NbWSe5 in P21/m by r2SCAN+rVV10 → E_f -0.7 eV per atom
SiSe2 in I-42d by LDA → volume 24 Å^3/atom; vs observed: SiSe2 (Ibam): volume 28.28 Å³/atom (diffraction)
HgAl4As4Se in #160, on the lattice of HgGa4As4Se by SCAN → electron effective mass 0.12 m₀
Sr2Mo3O8 in C2/m by rMS-RPBEl → average DOS within approximately ±0.4 eV of the Fermi level 0.169 states/eV per atom
ordered In0.25Ga0.75P0.5Sb0.5 in #119 by r2SCAN → volume 26 Å^3/atom
Sr2Cu3O5 in Immm, +2.25% shear strain between [010] and [001] by r2SCAN-L → average DOS within approximately ±0.2 eV of the Fermi level 0.442 states/eV per atom
Rh7Al in #225 by r2SCAN → Voigt-Reuss-Hill Poisson ratio ν_VRH 0.267, v_L (polycrystal) 6.373 km s⁻¹, polycrystalline transverse sound velocity 3.593 km s⁻¹, Debye characteristic temperature from elastic data 497.4 K
LuNbO4 (lutetium niobate) in #88, on the lattice of LuBiO4 by HSE06 → theoretical minimum direct band gap 5.494 eV
CoNiMn2 in #187, on the lattice of CoNiPt2 by MACE-MPA-0 (machine-learned potential) → elastic modulus C44 30.30 GPa, Voigt-Reuss-Hill Poisson ratio ν_VRH 0.217, v_L (polycrystal) 3.705 km s⁻¹, polycrystalline transverse sound velocity 2.228 km s⁻¹, Debye characteristic temperature from elastic data 306.7 K
Zr8NiPtGa2 in P422 by r2SCAN → E_f -0.5 eV per atom
UNi4Zn in #216, +2.4% biaxial strain in the (001) plane, other dimensions held by PBEsol → average DOS within approximately ±0.2 eV of the Fermi level 1.079 states/eV per atom, strain energy per atom 17.73 meV/atom, mean in-plane stress (negative in compression) 8.923 GPa
Ti4BC in #74 by PBEsol → theoretical energy gap 0.0 eV
AsS2 in C2/m by rev-vdW-DF2 → electron effective mass 0.47 m₀
MgTa4InC2 in #187 by v2-sregTM → average DOS within approximately ±0.2 eV of the Fermi level 0.413 states/eV per atom
SbAl4N2As3 in #119 by PBEsol → E_f -0.4 eV per atom
Pb5BeS3Se3 in #156, on the lattice of Hg5BeS3Se3 by LDA → theoretical minimum direct band gap 0.465 eV
Eu2HgSeTe2 in #139 by PBEsol → volume 30 Å^3/atom
Ni8Mg in #139 by PBEsol → average DOS within approximately ±0.2 eV of the Fermi level 1.555 states/eV per atom, spin polarization near E_F -70.35 %, Hill-averaged shear modulus G_H 91.34 GPa, E_VRH 235.8 GPa, elastic modulus C11 332.2 GPa, elastic modulus C12 77.69 GPa
InBiS2 in #12 by r2SCAN → average DOS within approximately ±0.2 eV of the Fermi level 0.134 states/eV per atom
CaLaIrZn in Amm2, -2.25% uniaxial strain along [001], other dimensions held by HSEsol+SOC → theoretical energy gap 0.0 eV
CaMgHg2Zn3S7 in #8, at 0.5 GPa by PET-MAD-S 1.6 (machine-learned potential) → volume 23 Å^3/atom
YPd6Sb in P4/mmm by PET-MAD-S 1.6 (machine-learned potential) → elastic modulus C44 59.28 GPa, Voigt-Reuss-Hill Poisson ratio ν_VRH 0.326, v_L (polycrystal) 4.263 km s⁻¹, polycrystalline transverse sound velocity 2.165 km s⁻¹, Debye characteristic temperature from elastic data 282.5 K
Zr2Ge in #129 by LDA → average DOS within approximately ±0.2 eV of the Fermi level 0.662 states/eV per atom
Ir4AgCu in Amm2 by r2SCAN → bulk modulus B 257 GPa
cubic ScPb2TaO6, at 6 GPa by MVS → theoretical minimum direct band gap 3.011 eV
RuCoPbO6 in #149, -1.5% uniaxial strain along [0001] by PBEsol → volume 12 Å^3/atom
C15 HfMo2 by rVV10+SOC → lowest q = 0 optical phonon frequency ν_opt (minus sign if imaginary) 138.2 cm-1
MoCr2Ge in #40, at 3 GPa by revTPSS → average DOS within approximately ±0.2 eV of the Fermi level 0.694 states/eV per atom
TaMoS4 in P-6m2 by r2SCAN+D3(BJ) → average DOS within approximately ±0.2 eV of the Fermi level 0.389 states/eV per atom
ordered PbSe0.5S0.5 in #123 by CAM-B3LYP → theoretical minimum direct band gap 3.166 eV; vs observed: PbSe0.5S0.5 (alloy, Fm-3m): band gap 0.33 eV (300 K)
Ta2RuCo in #123, at 12 GPa by WC → net magnetic moment μ 0.0 Bohr magnetons per atom
C6H6BrN in #11, at 1.5 GPa by r2SCAN+D3(BJ) → lowest q = 0 optical phonon frequency ν_opt (minus sign if imaginary) 31.20 cm-1